{"compound": "SnSi5Ge6", "space_group": "P-4m2, no. 115", "system": "under +2.25% shear between [110] and [001]", "method": "GFN1-xTB (tight binding)", "remark": "doubtful: the gap is so narrow that the bands may be inverted", "CBM effective mass [mₑ]": 0.36}
{"compound": "In3AlN4", "space_group": "Pm", "system": "-0.75% uniaxial strain along [010]", "method": "GGA-PBE", "cell parameter a [Å]": 5.610, "cell length b [Å]": 3.418, "unit cell dimension c [Å]": 6.028, "density ρ [g/cm^3]": 6.140, "average nearest-neighbour interatomic distance [Å]": 2.036, "distance from indium to the closest atom in its first coordination shell [Å]": 2.130}
{"compound": "Al", "space_group": "Fm-3m", "system": "at 4 GPa", "method": "AM05", "average volume per atom [Å³ per atom]": 15.4, "experiment": "Al (Fm-3m) at ambient pressure: volume 16.41 Å³/atom (diffraction)"}
{"compound": "Li2AgTl", "space_group": "Fm-3m, no. 225", "method": "GGA-PBE", "bulk modulus B [GPa]": 34}